Calculated properties

trigonal In₂PN [P3m1] by DFT (PBE) → average volume per atom 21 Å^3/atom
LiGaTe2 [P4/mmm] by PET-MAD-S 1.6 (machine-learned potential) → average volume per atom 25 Å^3/atom
MgCu2-type LaAl₂ by r²SCAN+SOC → average volume per atom 22 Å^3/atom
monoclinic Ga₅As₄Sb [Cm], -1.5% [010] uniaxial strain by DFT (PBEsol) → average volume per atom 24 Å^3/atom
tetragonal Mg₄ZnO₅ [I4/m] by DFT (PBE) → average volume per atom 10 Å^3/atom
hexagonal Li₃Sb [P6₃/mmc], 4.5 GPa by PBE+D3 → average volume per atom 17 Å^3/atom; vs observed: Li3Sb (P63/mmc) at ambient pressure: volume 19.88 Å³/atom (diffraction)
orthorhombic ScNbSiGe [Pmc2₁] by DFT (PBEsol) → average volume per atom 17 Å^3/atom
MnP-type NiSi by SevenNet-l3i5 (machine-learned potential) → average volume per atom 12 Å^3/atom; vs observed: volume 12.09 Å³/atom (diffraction)
stannite Cu₂ZnSnS₄ by r2SCAN meta-GGA → average volume per atom 20 Å^3/atom; vs observed: Cu2ZnSnS4 (I-4): volume 20.02 Å³/atom (293 K, diffraction)
ZrTiO4 [I-4m2], -2.4% uniaxial strain along [110] by DFT (PBEsol) → average volume per atom 13 Å^3/atom
B2 BeNi by DFT (PBEsol) → average volume per atom 9 Å^3/atom
cubic MgO₂, under biaxial strain of +1% in the (110) plane by DFT-LDA → average volume per atom 9 Å^3/atom